DFT results

r2SCAN meta-GGA predicts that ordered Na0.5Li0.5S [No. 194] (under biaxial strain of +0.75% in the (0001) plane) has a volume per atom of 20 Å³/atom. DFT (PBE) predicts that chalcopyrite ZnGeP2 has a bulk modulus of 74 GPa. When it is measured, the bulk modulus is 79 GPa (energy-dispersive x-ray diffraction in a diamond anvil cell). PET-OMat-S (machine-learned potential) predicts that CrMnPBi [No. 156] (remark: without LO-TO splitting) has a maximum zone-center phonon frequency (no LO-TO splitting) of 327 cm⁻¹. rev-vdW-DF2 gives Si4C3Ge [No. 25] (pressure: 2 GPa) an electronic density of states near the Fermi level (within about 0.2 eV) of 0.116 states/eV per atom. DFT (PBE) gives V5Ni3Ga18 [No. 8] a lattice parameter a of 12.64 angstrom, a cell length b of 4.065 angstrom, a unit-cell edge length c of 16.67 angstrom and a lattice parameter β (conventional cell) of 105.1 degrees. r2SCAN meta-GGA gives ZrTi2N3 [No. 164] (pressure: 7.5 GPa) a volume per atom of 10 Å³/atom. optB88-vdW predicts that HfWNb2N4 [No. 10] has an electronic density of states near the Fermi level (within about 0.2 eV) of 0.458 states/eV per atom. DFT (PBE) predicts that Fe3Co2Pt [No. 123] (under biaxial strain of -2.25% in the (001) plane) has a net magnetization of 1.9 μB/atom. r2SCAN meta-GGA predicts that HfWC2 [No. 166] has a lattice parameter a of 3.165 angstrom, a unit-cell edge length c of 15.55 angstrom, a crystallographic density D_x of 14.26 g cm⁻³, a mean nearest-neighbor separation of 2.223 angstrom, a shortest W–neighbor distance in the first coordination shell of 2.205 angstrom and a largest W–ligand distance in the first coordination shell of 2.205 angstrom. DFT (PBEsol) predicts that TlAs [No. 221] has a volume per atom of 23 Å³/atom. DFT (PBEsol) gives Sn3GeSi2N8 [No. 6] (under biaxial strain of -1.5% in the (010) plane) an E_strain of 6.168 meV/atom and a mean in-plane stress (negative in compression) of -4.639 GPa. DFT (PBE) predicts that ordered Sn0.75Si0.25O2 [No. 3] has a calculated E_gap of 1.7 eV.